First-principles data

With DFT (PBE), we obtain for NbMn2 Laves phase (-0.5% axial strain in the [11-20] direction) a net spin moment of 0.23 μB per atom.
Calculations on ThCr2Si2-type PrCo2Si2 (space group I4/mmm) (+1.6% biaxial strain in the (001) plane, other dimensions held) with DFT (PBE) (remark: doubtful: the cells may be in different spin or electronic states, so their differences needn't come from the stated change) yield a net spin moment of 0.51 μB per atom.
Calculations on FeCoB (space group No. 8) with DFT (PBEsol) yield a net spin moment of 0.94 μB per atom.
With DFT (PBE), we obtain for Ru2Co5Ni (space group No. 123) a net spin moment of 0.80 μB per atom.
Calculations on CeCu2Ge2 (space group No. 139) with LDA (VWN) yield a net spin moment of 0.10 μB per atom.
With DFT-LDA, we obtain for MnPd (space group No. 221) (remark: not the ground state) a net spin moment of 2.16 μB per atom.
Calculations on FeNiO2 (space group Fd-3m) with DFT (PBEsol) (remark: not the ground state) yield a net spin moment of 1.49 μB per atom.
With PBE+D3(BJ), we obtain for VNbSe4 (space group No. 187) (under biaxial strain of -0.8% in the (0001) plane) a net spin moment of 0.17 μB per atom.
Calculations on K2ReCl3Br3 (space group No. 160) with DFT-LDA yield a net spin moment of 0.33 μB per atom.
Calculations on Rb2ZnV2O7 (space group Cc) with PBE+U yield a net spin moment of 0.00 μB per atom.
With DFT (r2SCAN), we obtain for MnFePt6 (space group No. 225) a net spin moment of 1.18 μB per atom.
With DFT-LDA, we obtain for NiPt (space group No. 187) (+3.6% strain along [0001], no Poisson relaxation) a net spin moment of 0.51 μB per atom. In experiments on unstrained Ni0.5Pt0.5 (alloy, Fm-3m), the saturation moment per atom is 0.22 μB (average moment per atom).
With hybrid DFT (HSE06), we obtain for MnSe (space group I-4m2) (+2% biaxial strain in the (110) plane) a net spin moment of 0.00 μB per atom.
With PBE+U, we obtain for Eu2Ni9Cu3P7 (space group No. 174) a net spin moment of 0.00 μB per atom.
With DFT (r2SCAN), we obtain for Ti3VO8 (space group No. 8) a net spin moment of 0.08 μB per atom.
With DFT (PBE), we obtain for Ca2SbVO6 (space group No. 14) a net spin moment of 0.16 μB per atom.
With DFT (r2SCAN), we obtain for Heusler MnNi2Ge a net spin moment of 1.06 μB per atom.
Calculations on NaFeO2 (space group C2/m) (+2.4% biaxial strain in the (100) plane, other dimensions held) with DFT (r2SCAN) yield a net spin moment of 0.00 μB per atom. In the lab, unstrained NaFeO2 (R-3m) shows a saturation moment per atom of 1.25 μB (in a saturating field, pulsed-field magnetization to 25 T).
Calculations on AuVO2 (space group R-3m) with hybrid DFT (HSE06) yield a net spin moment of 0.26 μB per atom.
Calculations on Fe3CoNi8 (space group No. 47) (under biaxial strain of -3.6% in the (001) plane) with PW91 yield a net spin moment of 1.26 μB per atom.
With LAK, we obtain for La2FeAlO6 (space group No. 225) (under an applied pressure of 12 GPa) (remark: doubtful: the run may have ended in a false, metastable or unconverged electronic or spin state) a net spin moment of 0.10 μB per atom.
With AM05, we obtain for LiNiVO4 (lithium nickel vanadate) (space group No. 63) (shear strain of +5.4% between the [010] and [100] directions) a net spin moment of 0.29 μB per atom.
Calculations on B2 CoFe (space group No. 221) with DFT-LDA yield a net spin moment of 2.14 μB per atom. In the lab, CoFe (Pm-3m) shows a saturation moment per atom of 2.35 μB (CuZn type, 0 K, ordered state).
With PW91, we obtain for FeCo3PtNi3 (space group No. 99) (+2% axial strain in the [001] direction) a net spin moment of 1.27 μB per atom.
With DFT (PBE), we obtain for YTiFe4 (space group No. 216) (lattice parameters set to YHfFe4 values) (remark: doubtful) a net spin moment of 1.00 μB per atom.
Calculations on L10 NiFe (space group P4/mmm) (-1.2% biaxial strain in the (001) plane) with DFT (PBEsol) yield a net spin moment of 1.55 μB per atom. Measurements on unstrained Fe0.5Ni0.5 (alloy, Fm-3m) find a saturation moment per atom of 1.69 μB (experimental value quoted from Swartzendruber et al.).
With PBE+U, we obtain for TiVO4 (space group No. 119) (-1% axial strain in the [001] direction) a net spin moment of 0.17 μB per atom.
Calculations on Rb2TlFeF6 (space group No. 225) with DFT (r2SCAN) yield a net spin moment of 0.00 μB per atom.
Calculations on NaMnP (space group No. 129) (under biaxial strain of -0.5% in the (100) plane) with DFT (PBEsol) yield a net spin moment of 0.42 μB per atom.
Calculations on SmSbTe (space group No. 129) (shear strain of +0.75% between the [110] and [001] directions) with DFT (PBEsol) yield a net spin moment of 1.78 μB per atom.
With DFT (PBEsol), we obtain for TaCo2 (space group I4/mmm) (at 9 GPa) a net spin moment of 0.48 μB per atom.
Calculations on Na3LiMn2O6 (space group P-31m) with DFT (r2SCAN) yield a net spin moment of 0.50 μB per atom.